Calculated properties

tetragonal LaVO4 by r2SCAN -> lattice parameter a 7.462 Å, cell length c 6.549 Å [experimental value: a = 7.457, c = 6.548 Å (powder)]
YPt5As [P4/mmm], Sn substituting for As, 1 in 4 by r2SCAN -> lattice parameter a 4.091 Å, cell length c 7.233 Å, ⟨d⟩ from the doped site to its 8 NNs 2.630 Å, atomic volume change ΔΩ/Ω_0 1.586 %